| crystal | space group | theory | computed VBM–CBM gap [eV] | measured |
|---|---|---|---|---|
| lanarkite-type Pb2O(SeO4) | - | GW (G0W0@r2SCAN) | 4.48 | - |
| C20H18Cr | P21/c, No. 14 | HSE | 2.28 | - |
| CsV(SO4)2 | R-3, No. 148 | HSE | 3.28 | - |
| Au2InSb | R-3m, No. 166 | r²SCAN | 0.00 | - |
| LiAg(BF4)2 | P-3m1, No. 164 | HSE | 6.28 | - |
| Na3Cr2PaS6 | C2/m, No. 12 | HSE | 0.82 | - |
| Ni8Ge2Si | Immm, No. 71 | HSE | 0.00 | - |
| TlTaS3 | Pnma, No. 62 | HSE | 1.10 | band gap = 0.78 eV (chain structure of edge-sharing double octahedra, powder, optical measurement) |
| AcRhPuO6 | P312 | r2SCAN+U | 0.66 | - |
| Rb3NaCe2Se6 | C2/m, No. 12 | HSE | 2.04 | - |
| Sr8Fe2Ru2O13 | C2/m, No. 12 | HSE | 2.13 | - |
| SbO(AsO4) | P212121, No. 19 | HSE | 3.97 | - |